## Sc2Te2ClBr (Cm)
revM06 results
calculated band-gap energy: 4.03 eV

## ZnCdTaN3 (Cm)
LAK results
calculated band-gap energy: 2.16 eV

## C6FI2N3O6 (C2), +1% uniaxial strain parallel to [001]
HSE06+D3 results
calculated band-gap energy: 3.16 eV

## HfTiMoPd (P4mm), +3.6% (001) biaxial strain, out-of-plane dimension fixed
GAM results
calculated band-gap energy: 0.00 eV

## Y2TaNbSi2 (P-4m2)
HSE03 results
calculated band-gap energy: 0.00 eV

## Y5Ga3N8 (C222)
DD-RSH-CAM results
calculated band-gap energy: 2.07 eV

## Ni7AgIn4 (Imm2), 2.5 GPa
GGA-PBEsol results
calculated band-gap energy: 0.00 eV

## C5H5Cl3Zr (P21/m), at 1.5 GPa
M06-2X results
calculated band-gap energy: 7.05 eV

## Y4Au3Zn (P4/mmm)
r²SCAN results
calculated band-gap energy: 0.00 eV

## Ag2SnTe3 (Cmc21)
HSE results
calculated band-gap energy: 0.59 eV
measured: Ag2SnTe3 (phase not stated): band gap = 0.08 eV (thermal gap, transport)

## K2O (potassium oxide) (P4_2/mnm)
DD-PBE0 results
calculated band-gap energy: 2.74 eV

## TaSe2 (R-3m), -1.6% biaxial strain in the (0001) plane
rev-vdW-DF2 results
calculated band-gap energy: 0.00 eV
measured: unstrained TaSe2 (P63/mmc): band gap = 0 eV (a metal, no gap)

## Ti3C2Si (P6_3/mmc), +2% biaxial strain parallel to (10-10)
HSE results
calculated band-gap energy: 0.00 eV
measured: unstrained Ti3C2Si (P63/mmc): band gap = 0 eV (a metal, no gap)

## Nb8CuNi3In12 (R-3m)
BEEF-vdW results
calculated band-gap energy: 0.00 eV

## TaNb2Se6H3 (Cc)
HSE06+D3 results
calculated band-gap energy: 2.12 eV

## AgSnSb (P3m1), +0.5% biaxial strain parallel to (0001)
HSE results
calculated band-gap energy: 0.00 eV